Lu-Mn-Fe-Al compound LuMn<sub>4</sub>FeAl<sub>7</sub> [Imm2] | DFT-PBE | maximum atom-resolved spin moment: 1.840 Bohr magnetons
NiTa2Br12 [P-1] | r2SCANh | maximum atom-resolved spin moment: 1.590 Bohr magnetons
CsCrTe<sub>2</sub> (cesium chromium telluride) [R3m], (0001)-plane biaxial strain: +1%, cell clamped out of plane | DFT-HSE06 | maximum atom-resolved spin moment: 3.379 Bohr magnetons
VInSbF<sub>6</sub> [P3], moments aligned ↑↑↓ | rev-vdW-DF2 | maximum atom-resolved spin moment: 2.588 Bohr magnetons | relative energy (FM start = 0): -0.243 meV per V atom
SrCuMn2F8 [Cmmm] | DFT-HSE06 (remark: doubtful) | maximum atom-resolved spin moment: 4.631 Bohr magnetons
HfZr2VN4 [Cm], +1.5% uniaxial strain along [100] | HISS | maximum atom-resolved spin moment: 2.052 Bohr magnetons
Fe-Ga-Cd compound Fe<sub>3</sub>GaCd<sub>2</sub> [P4/mmm], at the lattice parameters of Fe<sub>3</sub>GaAl<sub>2</sub> | DFT-HSE06 | maximum atom-resolved spin moment: 2.953 Bohr magnetons
LiOsF<sub>6</sub> (lithium osmium fluoride) [R-3] | DFT-HSE06 | maximum atom-resolved spin moment: 2.351 Bohr magnetons
CoGaB<sub>2</sub>O<sub>6</sub> [R-3], FM | DFT-r2SCAN | maximum atom-resolved spin moment: 3.073 Bohr magnetons
In2Ga2ZnCuO8 [Pm], -1% uniaxial strain along [010] | DFT-r2SCAN | maximum atom-resolved spin moment: 0.683 Bohr magnetons | strain energy: 0.378 meV atom⁻¹ | uniaxial normal stress (compression negative): -1.139 GPa
CsScCuF<sub>6</sub> (cesium scandium copper fluoride) [P312] | HLE17 | maximum atom-resolved spin moment: 0.711 Bohr magnetons
Tl<sub>4</sub>MnPbF<sub>12</sub> (thallium manganese lead fluoride) [R-3m], at 6 GPa | DFT-HSE06 | maximum atom-resolved spin moment: 2.849 Bohr magnetons
MnMoAs<sub>2</sub> (manganese molybdenum arsenide) [Pmn2<sub>1</sub>], ↑↓↑↓ spin order | DFT (LDA) | maximum atom-resolved spin moment: 1.854 Bohr magnetons | energy relative to the ferromagnetically initialized state: 126.9 meV per Mn atom
Ba2LaRuO6 [P-1, #2] | PBEsol+SOC | maximum atom-resolved spin moment: 1.936 Bohr magnetons | maximum absolute local orbital moment: 0.030 Bohr magnetons; vs experiment: ordered moment = 1.96 μB (powder, for Ru, neutron diffraction)
MoSbF<sub>6</sub> [R-3], at the lattice parameters of MoBiF<sub>6</sub> | DFT-PBEsol | maximum atom-resolved spin moment: 2.456 Bohr magnetons | 50th-percentile optical transition energy: 7.058 eV
Sr<sub>2</sub>HfNiO<sub>6</sub> (strontium hafnium nickel oxide) [P4/mmm] | DFT-r2SCAN | maximum atom-resolved spin moment: 0.669 Bohr magnetons
U-Fe-Ga compound UFeGa<sub>5</sub> [P4/mmm] | DFT-HSE06 | maximum atom-resolved spin moment: 2.055 Bohr magnetons
MnPdSeS<sub>3</sub> [Cm], +0.8% uniaxial deformation along [010] | r2SCAN+rVV10 | maximum atom-resolved spin moment: 3.207 Bohr magnetons | strain energy: 0.396 meV atom⁻¹ | uniaxial normal stress (compression negative): 0.834 GPa
Mg<sub>2</sub>MoInO<sub>6</sub> (magnesium molybdenum indium oxide) [R3], biaxial ε<sub>∥</sub> = +2%, (0001) plane | SCAN | maximum atom-resolved spin moment: 0.860 Bohr magnetons
FeTeCl<sub>7</sub> [P1], at 2 GPa | DFT-r2SCAN | maximum atom-resolved spin moment: 3.853 Bohr magnetons
Mn<sub>3</sub>In<sub>2</sub>Si (manganese indium silicide) [Cmmm] | HSEsol (remark: doubtful: the cells may differ in a second way, such as a distortion that only some of them made, so their differences needn't come from the stated change) | maximum atom-resolved spin moment: 4.353 Bohr magnetons
NiTa2Cl12 [P-1], -1.2% uniaxial strain along [100] | r2SCAN+rVV10 | maximum atom-resolved spin moment: 1.607 Bohr magnetons | strain energy: 0.495 meV atom⁻¹ | uniaxial normal stress (compression negative): -0.570 GPa
Cr3GaHfSe8 [R3m], spins 120° order | DFT-PBEsol | maximum atom-resolved spin moment: 2.721 Bohr magnetons | E − E(FM start): 28.05 meV per Cr atom
Pb2FeMoO6 [Fm-3m] | DFT-HSE06 (remark: doubtful) | maximum atom-resolved spin moment: 4.074 Bohr magnetons
MnF<sub>2</sub> (manganese fluoride) [I4/mmm] | DFT-PBEsol | maximum atom-resolved spin moment: 4.452 Bohr magnetons; vs experiment: MnF2 (rutile, P42/mnm): ordered moment = 5 μB (for Mn)
Pb<sub>4</sub>MnSe<sub>2</sub>Te<sub>3</sub> [I4mm] | TASK (remark: not the ground state) | maximum atom-resolved spin moment: 4.617 Bohr magnetons
Ba<sub>2</sub>LuRuO<sub>6</sub> (barium lutetium ruthenium oxide) [P4/mmm] | DFT-HSE06 | maximum atom-resolved spin moment: 2.113 Bohr magnetons; vs experiment: Ba2LuRuO6 (Fm-3m): ordered moment = 2.06 μB (powder, for Ru, neutron diffraction)
FeSbO4 [I41md] | AM05+U | maximum atom-resolved spin moment: 4.249 Bohr magnetons
BiNi<sub>2</sub>GaO<sub>6</sub> (bismuth nickel gallium oxide) [R3] | r2SCAN+rVV10 | maximum atom-resolved spin moment: 1.587 Bohr magnetons
Sr<sub>2</sub>CoSbO<sub>6</sub> [I4/m], at the lattice parameters of Sr<sub>2</sub>CoBiO<sub>6</sub> | DFT-r2SCAN | maximum atom-resolved spin moment: 3.040 Bohr magnetons
MnCl<sub>2</sub> (manganese chloride) [Cmc2<sub>1</sub>] | rVV10 | maximum atom-resolved spin moment: 4.460 Bohr magnetons
CdCoSe2 [P-4m2] | r2SCAN-L (remark: not the ground state) | maximum atom-resolved spin moment: 2.399 Bohr magnetons